DFT results

Compound; Space group; System; measured; Functional; Remark; Work function [eV]
(001)-oriented PtPd2 surface; I4/mmm; film thickness 17.8 Å; -; GGA-PBEsol; -; 5.2
WNi; P4/mmm; (110) surface, 11.3 Å film; -; GGA-PBE; -; 4.4
LaRhGe3; I4mm; (100) surface, 4.4 Å film; -; MS2; -; 4.2
(11-20)-oriented TiAs surface; P6_3/mmc; film thickness 3.6 Å; -; r²SCAN+rVV10; -; 4.9
MnFeNi2; I-4m2; (100) surface, 3.5 Å film; -; GGA-PBEsol; not the ground state; 4.2
HfTi2Fe; P4/mmm; (110) surface, 8.4 Å film; -; GGA-PBE; doubtful; 4.1
(100)-oriented NaFeAs surface; P4/nmm; film thickness 5.8 Å; NaFeAs (P4/nmm): work function = 2.45 eV (on the (001) face, by laser photoemission, on a cleaved crystal); r2SCAN meta-GGA; doubtful; 3.1
TiS2; P-3m1; two-dimensional (2D) nanosheet, layer count 1; -; DFT-LDA; -; 5.8
LuOs2Si2; I4/mmm; (100) surface, 8.2 Å film; -; GGA-PBEsol; -; 4.7
Sn3SSe5; -; Cl_Se center (site 4 of 5) in a sheet, 1 out of 15; -; GGA-PBEsol; -; 5.2
(110)-oriented RuFe surface; Pm-3m; film thickness 8.4 Å; -; GGA-PBE; -; 4.8
(100)-oriented Co2NiSi6 surface; Immm; film thickness 3.8 Å; -; GGA-PBE; -; 4.7
(10-11)-oriented AuAg2 surface; P-3m1; film thickness 12.0 Å; -; GGA-PBEsol; -; 4.8
(100)-oriented TaNbN2 surface; Imm2; film thickness 5.9 Å; -; rev-vdW-DF2; -; 4.4
(010)-oriented orthorhombic PdSi surface; -; film thickness 3.5 Å; -; revPBE; -; 4.4
GeSb2Se2Te2; -; P_Te center (site 1 of 2) in a sheet, 1 out of 8; -; DFT-LDA; doubtful; 5.9
(100)-oriented LiLaVO4 surface; P4/nmm; film thickness 5.7 Å; -; GGA-PBE; -; 2.7
(001)-oriented FeMoSi2 surface; P2_1; film thickness 4.7 Å; -; GGA-PBEsol; -; 4.0
(010)-oriented W3Ge2Si4 surface; C2/m; film thickness 9.2 Å; -; GGA-PBEsol; -; 4.5
(100)-oriented CoAuGeSi surface; Pmn2_1; film thickness 5.4 Å; -; GGA-PBEsol; -; 4.6
(110)-oriented MnFeB8 surface; P2/m; film thickness 10.0 Å; -; DFT-LDA; doubtful; 5.2
(10-10)-oriented hexagonal Pt2Si surface; -; film thickness 22.5 Å; Pt2Si (I4/mmm): work function = 5.6 eV; DFT-LDA; -; 5.2
NbTaSi2; Amm2; (010) surface, 8.2 Å film; -; GGA-PBE; -; 4.0
(010)-oriented Ru2PtNi surface; Cm; film thickness 8.0 Å; -; DFT-LDA; -; 5.1